DFT (PBEsol) run on ZnTe [F-43m] (remark: doubtful) finished: mean electronic relative permittivity = 9.112, long-wavelength refractive index (mean over directions) = 3.019; vs measured: electronic permittivity = 7.3 (optical dielectric constant), refractive index = 3.06 (zincblende, single crystal, at 589 nm, 298 K)
DFT (PBEsol) run on CsPbF3 [R3c] finished: mean electronic relative permittivity = 3.019, long-wavelength refractive index (mean over directions) = 1.738, birefringence (extraordinary less ordinary index) = -0.004; vs measured: CsPbF3 (Pm-3m): refractive index = 1.599 (powder, at 589 nm, grain immersion)
DFT (PBEsol) run on ZrPCl [P-4m2] (remark: doubtful) finished: mean electronic relative permittivity = 19.43, long-wavelength refractive index (mean over directions) = 4.408
PBE+D3(BJ) run on 1T-HfSe2 [P-3m1], +1.6% strain along [11-20], no Poisson relaxation (remark: doubtful) finished: mean electronic relative permittivity = 12.14; vs measured: unstrained HfSe2 (CdI2 type, P-3m1): electronic permittivity = 8.05 (in the basal plane, 298 K, infrared reflectance)